When the (001) surface of PtBiSb (P213) (6.6 Å film) is calculated with DFT-PBEsol, the VBM depth below vacuum is 4.40 eV. We ran DFT-r2SCAN on Zr6CuTe2 (P31m) and found that its electronic DOS in a window of about ±0.4 eV centered on the Fermi energy is 0.609 states/eV per atom. We ran PET-OMat-S (machine-learned potential) on Sn2SiTe3S (Cm) and found that its heat of formation is -0.22 eV/atom. We ran DFT-r2SCAN on a (010)-oriented surface of PtPdTe2Se2 (Pc) (19.6 Å thick) and found that its mean nearest-neighbour (NN) spacing is 2.619 Å, its height difference between the highest and lowest nuclei in the film is 17.88 Å and its shortest interatomic contact is 2.556 Å. When a (110)-oriented surface of Cd2OS (Cmc21) (7.0 Å thick) is calculated with DFT-HSE06 (remark: doubtful: the cells may differ in a second way, such as a distortion that only some of them made, so their differences needn't come from the stated change), the calculated smallest direct gap is 2.320 eV. We ran r²SCAN+rVV10 on a neutral oxygen monovacancy (V_O) in Sn2OF2 (C2/m) (30-atom cell, chemical potentials of the pure elements) and found that its E_f is 4.22 eV. When gallium replacing indium (Ga_In) (site 5 of 6) in In6PAs2Sb3 (P1) (1 out of 12) is calculated with DFT-HSE06, the energy of substitution is -0.15 eV. We ran DFT-PBEsol on a (110) film of Cu8Sb (about 11 Å thick) and found that its work function Φ is 4.69 eV. Experimentally, MgB4 (Pnma) has a = 5.464, b = 4.428, c = 7.472 Å (diffraction, on the paper's own axes). We ran DFT-r2SCAN on MgB4 (Pnma) and found that its unit cell dimension a is 5.482 Å, its b-axis length is 4.380 Å and its c-axis lattice parameter is 7.399 Å. When LaYScAlO6 (R3) is calculated with vdW-DF-cx, the directional harmonic mean hole mass ⟨1/m_h*⟩⁻¹ is 1.803 m_0. When nickel replacing selenium (Ni_Se) (site 1 of 3) in HfSe3 (P21/m) (1 out of 24) is calculated with PBEsol+DMFT, the largest long-lived d-shell local moment in the paramagnetic state is 0.000 Bohr magnetons and the max. d-shell μ_inst is 0.635 Bohr magnetons. In the lab, bulk Mn3Ge (phase not stated) shows a band gap of 0 eV (a metal, no gap). We ran HISS on a (10-11)-oriented surface of Mn3Ge (P63/mmc) (6.0 Å thick) and found that its calculated energy gap is 0.00 eV. When a (001)-oriented surface of Hf2IrPd (Cmcm) (8.6 Å thick) is calculated with DFT-PBEsol, the work function Φ is 4.19 eV. We ran r²SCAN+SOC on Ba2Mg3Ag (R-3m) and found that its electronic DOS in a window of about ±0.4 eV centered on the Fermi energy is 0.822 states/eV per atom. When In6Ga2TeSe7 (Cm) is calculated with HSE06+D3, the mean atomic volume is 29.7 Å³ per atom. We ran DFT-PBEsol on Al substituting for Ni in Rh2PtNi (P4/mmm) (1 in 8) and found that its electronic DOS in a window of about ±0.4 eV centered on the Fermi energy is 1.394 states/eV per atom, its spin polarisation near the Fermi level is -16.81 %, its total spin moment m_s of the cell is 10.99 Bohr magnetons and its maximum local spin moment is 0.757 Bohr magnetons.